DFT results

Formula & Symmetry & System & Method & Remark & Result & experiment \\
\hline
gamma-TeO$_{2}$(0 0 1) & P2$_{1}$2$_{1}$2$_{1}$ & film 13.2 angstroms in thickness & PBE & - & electron affinity 3.92 eV & - \\
La$_{2}$O$_{3}$ & P-3m1 & - & LDA & - & volume 15.6 Å³/atom & La2O3 (Ia-3): volume = 18.62 Å³/atom (diffraction) \\
YSc$_{2}$N$_{3}$ & C2/m & neutral Sc interstitial (Sc$_{\mathrm{i}}$), simulation box of 24 atoms & PBE & - & largest shift of a host atom 0.416 Å & - \\
Sc$_{2}$CN(1 1 0) & P4/mmm & film 9.2 angstroms in thickness & PBE & - & surface energy 1.22 J/m2 & - \\
ZrTa$_{2}$Si$_{6}$(0 0 1) & C222 & film 6.7 angstroms in thickness & PBE & - & work function 4.08 eV & - \\
Ge$_{2}$SSe & - & 2D sheet & PBE & - & electron affinity 3.30 eV & - \\
hexagonal GeSb$_{2}$Te$_{4}$ & R-3m & neutral Ge monovacancy (VGe), simulation box of 28 atoms & PBE & - & mean outward shift of the defect site's first shell of neighbours -0.054 Å; largest shift of a host atom 0.469 Å & - \\
Sc$_{2}$InAlO$_{6}$ & Cm & - & PBEsol & - & hole mass (harmonic mean over directions) 2.931 m_e & - \\
ScGa3O6 & R3 & - & MACE-MPA-0 (machine-learned potential) & - & shear modulus (Hill average) 74.69 GPa; Young's modulus (Hill average) 197.0 GPa; highest zone-centre vibration of the computed cell 636.6 cm⁻¹; energy of mixing from Sc2O3 and Ga2O3 in the R-3c structure 25.08 meV/atom; Poisson's ratio (Hill average) 0.319; longitudinal speed of sound in a polycrystal 7.113 km/s & - \\
LuLaTe$_{6}$ & - & neutral Te monovacancy (VTe) (next to 2 Lu and 4 Te) in a sheet, simulation box of 32 atoms & PBE & doubtful & density of states within about 0.4 eV of the Fermi level 0.260 states/eV per atom & - \\
W2Ge3 & I4/mmm & neutral Ge-on-W antisite, 25-atom cell & PBE & - & density of states within about 0.4 eV of the Fermi level 0.522 states/eV per atom & - \\
HfTi$_{3}$O$_{8}$ & C222 & neutral Xe interstitial (Xe$_{\mathrm{i}}$), 36-site supercell, all Δμ = 0 relative to the elemental phases & PBEsol & - & formation energy 7.36 eV & - \\